{"formula": "silver cobalt oxide", "sg": "R3̄m", "xc": "GGA-PBEsol", "lowest zone-center optical phonon frequency (negative if imaginary) [cm-1]": -54.47}
{"formula": "BiGdPd", "sg": "P4₂/mmc", "xc": "PBEsol+DMFT", "largest screened d-shell local moment in the paramagnetic phase [Bohr magnetons]": 0.000, "largest instantaneous d-shell moment m_inst [Bohr magnetons]": 0.730, "QP mass enhancement": 1.004}
{"formula": "NiPdS₆Sn₂", "sg": "Cm", "xc": "BEEF-vdW", "average electron effective mass [m_e]": 0.50}
{"formula": "C₄TaTiV₂", "sg": "P2/m", "xc": "r²SCAN", "mean distance between the vanadium site and the 6 closest atoms [Å]": 2.111}
{"formula": "Au₉InSn₂", "sg": "P6̄m2", "xc": "DFT-LDA", "remark": "doubtful: it includes the strain energy of another functional's geometry", "E_f [eV atom⁻¹]": 0.0}
{"formula": "Bi₃GaS₃Te₃", "sg": "Pm", "case": "+2.4% biaxial strain in the (001) plane", "xc": "rev-vdW-DF2", "calculated smallest valence-to-conduction band gap at the same k-point [eV]": 0.487}
{"formula": "lanthanum zirconate", "sg": "P2₁", "xc": "GGA-PBEsol", "E_f [eV atom⁻¹]": -3.5, "expt.": "La2Zr2O7 (Fd-3m): formation enthalpy = -4102 kJ/mol (powder, 298 K, high-temperature oxide melt drop solution calorimetry)"}
{"formula": "InN₆Sc₄Y", "sg": "P3m1", "xc": "GGA-PBEsol", "remark": "doubtful", "mean clamped-ion dielectric constant": 10.91, "long-wavelength refractive index n∞ averaged over polarisation directions": 3.303}
{"formula": "Ta4PdCu", "sg": "P4/mmm", "xc": "HSE", "remark": "doubtful", "density of states within about 0.2 eV of the Fermi energy [states/eV per atom]": 0.695}
{"formula": "AsCdI", "sg": "P2₁/m", "case": "+3% biaxial strain in the (001) plane", "xc": "r²SCAN+D3(BJ)", "volume per atom [Å³ per atom]": 35}
{"formula": "AgCuIn₅", "sg": "I4mm", "xc": "r²SCAN", "E_f [eV atom⁻¹]": 0.0}
{"formula": "CuSnGeO5", "sg": "C2/c", "xc": "SevenNet-l3i5 (machine-learned potential)", "remark": "without LO-TO splitting", "highest phonon wavenumber at q = 0 (without LO–TO splitting) [cm-1]": 769}
{"formula": "AuZnAs", "sg": "F-43m", "xc": "r²SCAN", "density of states within about 0.4 eV of the Fermi energy [states/eV per atom]": 0.276}
{"formula": "BGa₂N₃", "sg": "Imm2", "case": "at 10 GPa", "xc": "HSE", "average electron effective mass [m_e]": 0.38}
{"formula": "Fe₃Ir₃Pd", "sg": "Cmcm", "case": "at 9 GPa", "xc": "TM", "net spin moment [μ_B/atom]": 0.0}
{"formula": "anti-CdI2-type Ti2O", "sg": "P-3m1", "case": "-2% uniaxial strain along [1-100]", "xc": "r²SCAN", "density of states within about 0.2 eV of the Fermi energy [states/eV per atom]": 0.330, "average Fermi velocity [10⁵ m/s]": 4.145, "elastic strain energy [meV per atom]": 4.774, "uniaxial tensile stress (negative in compression) [GPa]": -5.949}
{"formula": "PbU", "sg": "Pm3̄m", "xc": "HSE", "E_f [eV atom⁻¹]": -0.1, "expt.": "PbU (phase not stated): formation enthalpy = -0.195 eV/atom (298 K)"}
{"formula": "CaNiO₃", "sg": "P6₃mc", "xc": "GGA-PBEsol", "E_f [eV atom⁻¹]": -1.7}
{"formula": "Mg₃Se₄Sn", "sg": "I4̄2m", "xc": "GGA-PBEsol", "E_f [eV atom⁻¹]": -0.9}
{"formula": "AlCr₄", "sg": "I4/m", "xc": "DFT-LDA", "density of states within about 0.2 eV of the Fermi energy [states/eV per atom]": 0.656}
{"formula": "CoMg₂Sn", "sg": "P6₃/mmc", "xc": "GGA-PBEsol", "E_f [eV atom⁻¹]": -0.1}
{"formula": "Ti6CrNi5", "sg": "Cmmm", "xc": "MACE-MPA-0 (machine-learned potential)", "remark": "doubtful: the cell is unstable against strain in DFT", "B0 [GPa]": 137}
{"formula": "Si₂Ta₂V", "sg": "P4/mbm", "xc": "r²SCAN", "crystallographic density Dx [g/cm³]": 10.50, "average nearest-neighbor distance ⟨dNN⟩ [Å]": 2.475, "lattice parameter a [Å]": 6.460, "unit-cell edge length c [Å]": 3.554, "mean distance between the vanadium site and the 4 closest atoms [Å]": 2.531}
{"formula": "lime (calcium oxide)", "case": "-2.4% biaxial strain in the (110) plane", "xc": "HLE17", "average electron effective mass [m_e]": 0.65, "expt.": "unstrained CaO (phase not stated): electron mass = 0.68 m_e (700 to 800 K, polaron, Hall mobility)"}